Computed values

formula  space group  system  functional  remark  result  measured
Cs4RbKBi2  P-62m  -  PET-OMat-S (machine-learned potential)  -  atomic volume 57.0 Å3/atom  -
Co4PtPd2Ni3  P4mm  -  EAM (force field)  -  bulk modulus B0 184 GPa  -
SbAl7As8  Pmm2  -  r2SCAN  -  atomic volume 24.1 Å3/atom  -
Sc3Hf2N4  R-3m  +0.5% uniaxial strain along [0001]  r2SCAN+D3(BJ)-ATM  -  atomic volume 12.9 Å3/atom  -
SnMo3SSe7  Pm  -  r2SCAN+D3(BJ)  -  average nearest-neighbor distance at the 6-coordinate Sn site 2.682 Å  -
K3SiTe3  C2/m  -  r2SCAN  -  bulk modulus B0 16 GPa  -
Mo4Co2NiAg  Pmm2  on the lattice of Mo4Co2CuNi  r2SCAN+rVV10  -  average DOS within approximately ±0.4 eV of the Fermi level 0.771 states/eV per atom  -
Li2MnGeSe4  I-42m  spins parallel  HSE06  -  magnetization M 0.62 μB per atom  -
IrCu5  R32  -  PET-OMat-S (machine-learned potential)  -  lowest optical phonon frequency at Γ (imaginary shown as negative) 95.36 cm-1  -
Ta2Co  I4/mcm  -  WC  doubtful: the average over energy may be far from the value at the Fermi level itself, and can even change the other way  average DOS within approximately ±0.2 eV of the Fermi level 0.858 states/eV per atom  -
USn  P4/mmm  -  optB86b-vdW  -  atomic volume 23.6 Å3/atom  -
In5Ga2P5As2  Imm2  -  SevenNet-0+D3(BJ) (machine-learned potential)  -  lowest optical phonon frequency at Γ (imaginary shown as negative) 33.34 cm-1  -
Hf3ZrBi2As2  P3m1  -  r2SCAN+SOC  -  atomic volume 22.5 Å3/atom  -
TaTiNb5Pd  Immm  -  PET-MAD-S 1.6 (machine-learned potential)  without LO-TO splitting  highest optical phonon frequency at Γ 229 cm-1  -
CaPtO3  P63/mmc  -  LDA  doubtful: it includes the strain energy of another functional's geometry  formation enthalpy -1.65 eV atom⁻¹  -
NbCo4Ag5  P4/mmm  -  PET-OMat-S (machine-learned potential)  -  formation enthalpy 0.42 eV atom⁻¹  -
Ti2RuFeO6  Cm  -  LAK  -  magnetization M 0.40 μB per atom  -
Sn2Ge2SSe3  I4/mmm  at 4 GPa  SCAN  -  atomic volume 22.6 Å3/atom  -
Ce4Pt3GeIn2  Amm2  -  HSE06  doubtful: the average over energy may be far from the value at the Fermi level itself, and can even change the other way  average DOS within approximately ±0.2 eV of the Fermi level 0.616 states/eV per atom  -
In2BiTe  P4/mmm  -  PBEsol  without LO-TO splitting  highest optical phonon frequency at Γ 123 cm-1  -
Cu2HgSiSe2Te2  Aem2  -  PET-MAD-S 1.6 (machine-learned potential)  -  formation enthalpy -0.21 eV atom⁻¹  -
Cu2MoTe4  I-42m  -  LMBJ  -  me* 0.68 m₀  -
In8AlGaAs10  Cm  +2% uniaxial strain along [010]  r2SCAN  -  maximum distance from As to its first-shell neighbors 2.664 Å; average transverse strain -0.540 %  -
CaLaMn4As4  P4/mmm  -  PBEsol  -  formation enthalpy -0.64 eV atom⁻¹  -
V3Ru4Zn  R-3m  -  PET-OMat-S (machine-learned potential)  -  bulk modulus B0 225 GPa  -
BaAu5Zn  I-4m2  -  PBEsol  doubtful: two programs disagree under PBEsol  RI at 193 nm 1.171  -
PtRhNi  P3m1  -  PBEsol  -  formation enthalpy 0.07 eV atom⁻¹  -
PbZnOTe  P63mc  -  PBEsol  -  bulk modulus B0 58 GPa  -
SnI3  R-3  -  evGW0@r2SCAN  -  calculated minimum direct energy gap 3.989 eV  -
NaMnO2 (sodium manganese dioxide)  P2/c  +1.5% uniaxial strain along [001]  r2SCAN  -  maximum local spin moment 3.622 μ_B  unstrained NaMnO2 (C2/m): ordered moment 2.92 μB (for Mn, neutron powder diffraction)
In4Al2PAs5  P3m1  -  HSE06  -  calculated electronic band gap 1.16 eV  -
Cr2FeN  P63/mmc  -  r2SCAN  -  calculated electronic band gap 0.00 eV  -